With HSEsol, we obtain for Au6In5 (C2/m) an electronic DOS in a window of about ±0.4 eV centered on the Fermi energy of 0.285 states/eV per atom. With PET-OMAD-S (machine-learned potential), we obtain for Ti$_3$Ru$_2$Cu (P4/mmm, tetragonal) a volume of 14 Å³ per atom. With HSE06, we obtain for MnReIr8 (P4/m) (spins up-up-down) a calculated E$_{gap}$ of 0.0 eV. With PBEsol+DMFT, we obtain for BaLaTi$_2$O$_6$ (P4/mmm, tetragonal) a maximum dynamically screened moment of a d shell in the paramagnetic state of 0.187 μB, a largest instantaneous d-shell moment m$_{inst}$ of 1.258 μB and a quasiparticle mass renormalization of 1.378. With non-SCC DFTB+LJ (tight binding), we obtain for C$_{18}$H$_{12}$F$_4$ (P$\bar{1}$, triclinic) (+2% uniaxial strain along [010]) (remark: doubtful) an orientationally averaged effective hole mass (harmonic average) of 3.093 m_0. With r2SCAN+D3(BJ), we obtain for AgCu$_3$Zn$_4$ (P4/mmm, tetragonal) (+0.75% uniaxial strain along [001]) (remark: doubtful: the k-mesh, or the interpolation on it, may be too coarse) a strain energy of 0.169 meV per atom and a stress along the uniaxial loading direction (positive for tension) of 0.472 GPa. With r2SCAN+D3(BJ), we obtain for CH7F5N6O2S (P-1) (at 1 GPa) a volume of 9 Å³ per atom. When CH7F5N6O2S (P-1) at ambient pressure is measured, the volume is 10.11 Å³/atom (293 K, diffraction). With HSE06, we obtain for SrNiH$_6$ (R$\bar{3}$m, rhombohedral) a formation energy from the elements of -0.3 eV/atom. With PBEsol, we obtain for ordered Cd$_{0.2}$Zn$_{0.8}$S$_{0.4}$Se$_{0.6}$ (R3m, rhombohedral) a volume of 22 Å³ per atom. Calculations on Sr$_2$YFe$_3$O$_9$ (P$\bar{3}$m1, trigonal) with PBEsol yield a formation energy from the elements of -2.2 eV/atom. Calculations on L21 MnCo$_2$Ge (+2% biaxial strain in the (111) plane, other dimensions held) with rVV10 yield an electronic DOS in a window of about ±0.2 eV centered on the Fermi energy of 0.335 states/eV per atom, a mean Fermi velocity ⟨v$_F$⟩ of 4.883 10⁵ m/s, a spin polarisation near the Fermi level of 98.34 % and a highest spin moment of any atom of 2.988 μB. As measured, unstrained MnCo2Ge (Fm-3m) has an ordered moment of 3.61 μB (for Mn, spin moment, neutron scattering). Calculations on TiVS$_3$Se (Pm, monoclinic) with r2SCAN+rVV10 yield a volume of 19 Å³ per atom. With PBEsol, we obtain for TiV$_3$O$_8$ (Pm, monoclinic) a volume of 16 Å³ per atom. Calculations on PtSnMoS6 (P3m1) (on the lattice of PtSnMoSe6) with LDA yield an electronic DOS in a window of about ±0.2 eV centered on the Fermi energy of 0.331 states/eV per atom. With PBEsol, we obtain for manganese (Mn) (P6$_3$/mmc, hexagonal) (at 15 GPa) a volume of 10 Å³ per atom. Experimentally, Mn (I-43m) at ambient pressure has a volume of 12.21 Å³/atom (298 K, diffraction). With r2SCAN, we obtain for rhombohedral double perovskite Ba$_2$BiTaO$_6$ an electron band mass of 0.51 m_0. Calculations on MnPd (P4/mmm) (+1% biaxial strain in the (001) plane) with HSE06 (remark: not the ground state) yield an electronic DOS in a window of about ±0.2 eV centered on the Fermi energy of 0.281 states/eV per atom, a spin polarisation near the Fermi level of -21.49 % and a highest spin moment of any atom of 4.376 μB. In experiments on unstrained MnPd (CuAuI type, P4/mmm), the ordered moment is 4.4 μB (for Mn, 298 K, neutron diffraction). With r2SCAN+SOC, we obtain for Ti$_2$Co$_3$NiSiGe$_3$ (P1, triclinic) (+2% uniaxial strain along [100]) an electronic DOS in a window of about ±0.2 eV centered on the Fermi energy of 0.723 states/eV per atom. Calculations on Ge$_3$Cl$_8$ (F$\bar{4}$3c, cubic) with r2SCAN+D3(BJ) yield a volume of 30 Å³ per atom. With PBEsol, we obtain for ordered Ta$_{0.375}$Nb$_{0.625}$N (P$\bar{6}$m2, hexagonal) (P-6m2 order with 19% unlike pairs) a volume of 11 Å³ per atom. With MS1, we obtain for Rh$_7$Ge (Pmm2, orthorhombic) (remark: doubtful: it includes the strain energy of another functional's geometry) a formation energy from the elements of -0.1 eV/atom. With HSE06, we obtain for MnCo (Pnma, orthorhombic) a volume of 10 Å³ per atom. Calculations on Pt5Cu7 (Cm) (-1.5% biaxial strain in the (001) plane) with CHGNet 0.3.0 (machine-learned potential) yield a strain energy of 2.354 meV per atom and a mean in-plane stress σ$_∥$ (positive = tensile) of -1.918 GPa. Calculations on Ba$_2$CdIn$_7$ (P$\bar{4}$m2, tetragonal) with PET-OMat-S (machine-learned potential) yield a volume of 31 Å³ per atom. Calculations on Cu$_8$Ge (I4/mmm, tetragonal) with PBEsol yield an electronic DOS in a window of about ±0.2 eV centered on the Fermi energy of 0.290 states/eV per atom. Calculations on Sr3In2Ge4 (C2/m) with PBEsol yield an electronic DOS in a window of about ±0.2 eV centered on the Fermi energy of 0.154 states/eV per atom. Calculations on chromium disulfide (CrS$_2$) (Fmm2, orthorhombic) with r2SCAN+D3(BJ) yield a median energy of optical transitions of 2.908 eV. Calculations on Sr4Cr2C (I41/amd) with r2SCAN (remark: not the ground state) yield a density of 3.284 g cm⁻³, a mean distance to the closest neighbouring atom of 2.828 angstrom, a cell length a of 5.458 angstrom, a lattice constant c of 31.68 angstrom and a ⟨d$_{NN}$⟩ (Cr site, 12-fold coordination) of 3.798 angstrom. Calculations on Co$_5$Al$_4$Ge (P4/mmm, tetragonal) (spins ferromagnetic) with PBEsol yield a magnetic moment per atom of 0.1 Bohr magnetons per atom. With PBEsol, we obtain for InBiSe$_2$ (Cm, monoclinic) a volume of 27 Å³ per atom. Calculations on Fe2CrCSn (P4/mmm) (-1% biaxial strain in the (001) plane) with r2SCAN yield a magnetic moment per atom of 1.3 Bohr magnetons per atom. Calculations on Ti$_3$Rh$_2$Cu (P$\bar{3}$m1, trigonal) with BLYP yield an electronic DOS in a window of about ±0.2 eV centered on the Fermi energy of 1.128 states/eV per atom.